{"compound": "YMg2SbO6", "space_group": "R3, No. 146", "method": "r²SCAN+D3(BJ)", "cell volume per atom [A^3/atom]": 11.6}
{"compound": "AsNO", "space_group": "I212121, No. 24", "method": "DFT (r2SCAN)", "cell volume per atom [A^3/atom]": 14.9}
{"compound": "SrPb3S4", "space_group": "R-3m, No. 166", "system": "-0.5% uniaxial strain along [1-100]", "method": "r²SCAN+rVV10", "cell volume per atom [A^3/atom]": 26.5}
{"compound": "Sr2Au3Sn", "space_group": "R-3m, No. 166", "method": "r²SCAN+D3(BJ)-ATM+SOC", "cell volume per atom [A^3/atom]": 23.5}
{"compound": "Tl2PtF6", "space_group": "Fm-3m, No. 225", "method": "vdW-DF2", "cell volume per atom [A^3/atom]": 19.3}
{"compound": "BaPdZn2", "space_group": "R-3m, No. 166", "system": "+1.2% biaxial strain in the (0001) plane", "method": "OFR2", "cell volume per atom [A^3/atom]": 23.9}
{"compound": "Y8Ru2CoNi", "space_group": "P422", "method": "DFT (r2SCAN)", "cell volume per atom [A^3/atom]": 24.1}
{"compound": "MgIn3O", "space_group": "Pm-3m", "method": "r²SCAN+rVV10", "cell volume per atom [A^3/atom]": 21.8}
{"compound": "hcp Au", "space_group": "P63/mmc", "system": "-0.5% uniaxial strain along [11-20]", "method": "hybrid DFT (HSE06)", "cell volume per atom [A^3/atom]": 17.7, "measured": "unstrained Au (P63/mmc): volume = 17.77 Å³/atom (diffraction)"}
{"compound": "BaAs2Te4", "space_group": "R-3m, No. 166", "method": "DFT (LDA)", "cell volume per atom [A^3/atom]": 30.2}
{"compound": "Mo2RhPt", "space_group": "Pmmm, No. 47", "method": "DFT (r2SCAN)", "cell volume per atom [A^3/atom]": 14.8}
{"compound": "ZrPd2Zn", "space_group": "P63/mmc, No. 194", "method": "DFT (r2SCAN)", "cell volume per atom [A^3/atom]": 16.9}